DFT results

Within GFN1-xTB (tight binding), ordered Sn0.1Si0.4Ge0.5 (space group Cm) ((010) biaxial strain, ε∥ = +3.6%, ε⊥ = 0) is found to have an energy relative to the unstrained cell of 29.93 meV/atom and a mean in-plane stress, positive in tension of 4.986 GPa.

Within PBE+D3(BJ), laffittite (AgHgAsS3) ((001) biaxial strain, ε∥ = +1%, ε⊥ = 0) (remark: doubtful) is found to have a hole mass (harmonic mean over directions) of 1.225 m_e.

Sc2O3 (space group P-3m1) was studied in DFT-PBEsol (remark: without LO-TO splitting), where its highest zone-center phonon equals 558 cm⁻¹. Experimentally, Sc2O3 (Ia-3) has a highest zone-centre phonon of 669 cm⁻¹ (powder, Raman).

Within HSE06@PBE, BaPt2S3 (space group P41212) (+1.6% biaxial strain in the (001) plane) is found to have a computed band gap of 1.97 eV.

Within PET-OMAD-S (machine-learned potential), ordered Ta0.5Nb0.5Al5 (space group P312) (biaxially strained by +0.75% in the (0001) plane) is found to have an energy relative to the unstrained cell of 1.237 meV/atom and a mean in-plane stress, positive in tension of 1.549 GPa.

Cd1 Te1 (biaxially strained by -0.5% in the (110) plane) was studied in DFT-PBEsol, where its energy relative to the unstrained cell equals 0.466 meV/atom and its mean in-plane stress, positive in tension equals -0.328 GPa.

HAlO2 (space group Pa-3) was studied in HSE06@PBE, where its computed band gap equals 7.41 eV.

Co1 Pt1 Si4 (space group R-3m) was studied in PET-OMat-S (machine-learned potential), where its lowest optical phonon at the zone centre (negative if imaginary) equals 81.89 cm⁻¹.

Ge1 O6 Si2 (space group C222) (biaxially strained by -2% in the (001) plane) was studied in DFT-PBE, where its energy relative to the unstrained cell equals 4.675 meV/atom and its mean in-plane stress, positive in tension equals -2.356 GPa.

Within rev-vdW-DF2, 1T-MoTe2 is found to have a density of 7.564 g/cm³, a mean distance to the nearest neighbour of 2.752 Å, a lattice constant a of 3.530 Å, a lattice constant c of 7.145 Å and a mean distance from the Te site to its 3 nearest neighbours of 2.752 Å. When MoTe2 (hexagonal, P63/mmc) is measured, the density is 7.78 g/cm³ (powder, theoretical density from lattice constants).

AlNO4 (space group P63mc) was studied in SevenNet-l3i5 (machine-learned potential) (remark: without LO-TO splitting), where its highest zone-center phonon equals 1190 cm⁻¹.

P1 W1 (space group P6_3/mmc) was studied in DFT-PBE, where its density of states within about 0.2 eV of the Fermi level equals 0.386 states/eV per atom, its mean Fermi velocity equals 6.741 10⁵ m/s and its energy relative to the WC type structure equals 67.27 meV/atom.

Within MACE-MPA-0 (machine-learned potential), ordered PbZr0.5Ti0.5O3 (space group P4/mmm) (remark: without LO-TO splitting) is found to have a highest zone-center phonon of 717 cm⁻¹.

As1 P1 Zn3 (space group Cmme) (at a pressure of 4 GPa) was studied in DFT-r2SCAN, where its longest distance from P to its first shell of neighbours equals 2.418 Å and its change in volume equals -4.728 %.

Within DFT-PBEsol, Ni1 Sb1 Sc1 (space group F-43m) (keeping the YNiSb lattice) is found to have a largest spin moment on one atom of 0.000 μB.

ordered Hf0.75Zr0.25N (space group C2/m) (C2/m chemical order, 46% hetero-pairs) was studied in PET-OMAD-S (machine-learned potential), where its volume equals 11.5 Å³ per atom.

ordered PbHf0.5Ti0.5O3 (space group Amm2) was studied in DFT-PBEsol (remark: without LO-TO splitting), where its highest zone-center phonon equals 728 cm⁻¹.

Cu2TlSe2 (space group I4/mmm) was studied in DFT-r2SCAN, where its volume equals 21.3 Å³ per atom.

Within PET-OMat-S (machine-learned potential), Ga1 In1 N1 Sb1 (space group Pm) is found to have a shear modulus (Hill average) of 13.85 GPa and a Young's modulus (Hill average) of 36.20 GPa.

open-framework Si (Si24) was studied in vdW-DF-C09, where its computed smallest direct gap equals 0.571 eV. As measured, Si (Cmcm) has a smallest direct gap of 1.51 eV (single crystal, optical absorption).

Within DFT-PBE, O1 P2 Te2 (space group P4/nmm) is found to have a density of states within about 0.2 eV of the Fermi level of 0.297 states/eV per atom.

O10 Ta3 V1 (space group Amm2) (+1.5% [001]/[100] shear strain) was studied in PET-OMat-S (machine-learned potential), where its energy relative to the unstrained cell equals -0.069 meV/atom and its shear stress equals 0.037 GPa.

Within WC, In1 S1 (space group C2/m) is found to have an electron effective mass of 0.26 electron masses. Experiment gives In1 S1 (orthorhombic, Pnnm) an electron mass of 0.4 m_e.

Se1 Zr1 (space group P6_3/mmc) was studied in PET-OMat-S (machine-learned potential), where its volume equals 20.0 Å³ per atom.